tetragonal Li₂KI₃ (space group P-4m2, tetragonal), at 4 gigapascals / DD-RSH-CAM+SOC / calculated smallest direct gap 6.189 eV
rhombohedral Sn₂GeSi₂ (space group R-3m, rhombohedral), +1.6% biaxial strain parallel to (0001) / GGA-PBEsol / calculated band gap 0.0 eV
tetragonal MgRh₂NiC (space group P4/mmm, tetragonal) / r2SCAN meta-GGA / volume 12 Å³/atom
tetragonal YCo₂NiB (space group P4/mmm, tetragonal), in the unit cell of YRh₂NiB / HSE06 hybrid DFT (remark: doubtful; without LO-TO splitting) / top optical phonon 588 cm-1
trigonal WMo₃SSe₇ (space group P3m1, trigonal) / HSE06+D3(BJ) / volume 19 Å³/atom
trigonal SrCa₂Se₃ (space group P-3m1, trigonal) / GGA-PBEsol / bulk modulus 50 GPa
trigonal Ni₂CuIn₃ (space group P-3m1, trigonal) / GGA-PBEsol / volume 15 Å³/atom
orthorhombic Hf₂ZrTa₃Mn₆ (space group Cmmm, orthorhombic) / SevenNet-l3i5 (machine-learned potential) / bulk modulus 176 GPa
tetragonal Hf₄GaPbAs₆ (space group I-42m, tetragonal) / rev-vdW-DF2 / volume 20 Å³/atom
rhombohedral Pb₂MgSnTe₄ (space group R3m, rhombohedral), +2% biaxial strain parallel to (11-20) / CHGNet 0.3.0 (machine-learned potential) / volume 33 Å³/atom
AlB2-type TaB₂ / DFT-LDA / lowest optical phonon at the zone centre (negative if imaginary) 419.6 cm⁻¹
tetragonal WCu₂Ag (space group P4/mmm, tetragonal), in the unit cell of WPd₂Ag / r2SCAN meta-GGA / mean distance to the nearest neighbour 2.747 Å / mean distance from the Cu site to its 12 nearest neighbours 2.801 Å
Sr2IrCd (space group Cm), +1.5% biaxial strain in the (001) plane / GGA-PBEsol / lowest optical phonon at the zone centre (negative if imaginary) 78.68 cm⁻¹
rhombohedral Al₂PSb (space group R3m, rhombohedral), -1.5% biaxial strain parallel to (10-10) / HSE06 hybrid DFT / calculated smallest direct gap 0.995 eV
ZrHfAlC (space group P-3m1) / DFT-LDA / volume 16 Å³/atom
La2Au3Ga (space group Pmm2), on the lattice of Sr2Au3Ga / r2SCAN meta-GGA / mean distance to the nearest neighbour 2.856 Å / mean distance from the La site to its 12 nearest neighbours 3.366 Å
orthorhombic HfTi₂Ag₂NiAl₃ (space group Amm2, orthorhombic) / r2SCAN+rVV10 / density of states within about 0.2 eV of the Fermi level 0.562 states/eV per atom
orthorhombic AgCuAl (space group Ama2, orthorhombic) / GGA-PBEsol / phonon-limited resistivity at 300 K 6 μΩ cm
tetragonal Au₅Al (space group P4/mmm, tetragonal) / LAK / energy of formation -0.1 eV/atom
tetragonal Ba₂BeN₂ (space group I4/mmm, tetragonal), uniaxially strained by -1.5% along [100] / HSE06 hybrid DFT / calculated smallest direct gap 1.615 eV
Cs2AuF (space group Cmcm) / PET-MAD-S 1.6 (machine-learned potential) (remark: without LO-TO splitting) / top optical phonon 211 cm-1
orthorhombic In₂SiGeO₇ (space group Imma, orthorhombic) / r2SCAN+D3(BJ)-ATM / hole mass (harmonic mean over directions) 4.441 m_e / highest zone-centre vibration of the computed cell 874.5 cm⁻¹
TiMoCN (space group P4mm) / revTPSS / calculated band gap 0.0 eV
Zr2InAl (space group P4/mmm), -1% biaxial strain in the (100) plane / r2SCAN meta-GGA (remark: without LO-TO splitting) / top optical phonon 314 cm-1
monoclinic C₂F₆S (space group P2₁/m, monoclinic) / HSE06+D3(BJ) / volume 15 Å³/atom
tetragonal Mo₂RuNi (space group P4/mmm, tetragonal) / OFR2 / volume 14 Å³/atom
trigonal Hf₂TaSe₃Te₃ (space group P3m1, trigonal), -4.5% (0001) biaxial strain, out-of-plane dimension fixed / TM (remark: doubtful) / density of states within about 0.2 eV of the Fermi level 0.445 states/eV per atom
tetragonal ScAlN₂ (space group P-4m2, tetragonal), -1% biaxial strain parallel to (001) / evGW0@r2SCAN / calculated smallest direct gap 4.553 eV
tetragonal ZnO (space group P4₂/mnm, tetragonal) / r2SCAN meta-GGA / volume 12 Å³/atom; vs experimental value: ZnO (P63mc): volume = 11.80 Å³/atom (diffraction)
zinc-blende HgS / r2SCAN meta-GGA (remark: without LO-TO splitting) / top optical phonon 157 cm-1; vs experimental value: HgS (F-43m): highest zone-centre phonon = 177 cm⁻¹ (film, optical spectra)
rhombohedral KMgZnBO₃Br₂ (space group R3, rhombohedral) / r2SCAN meta-GGA / lowest optical phonon at the zone centre (negative if imaginary) 34.71 cm⁻¹
trigonal HfTiPtSe₆ (space group P3m1, trigonal) / r2SCAN+D3(BJ) / lattice constant a 3.675 Å / lattice constant c 17.64 Å / density 7.205 g/cm³ / mean distance to the nearest neighbour 2.576 Å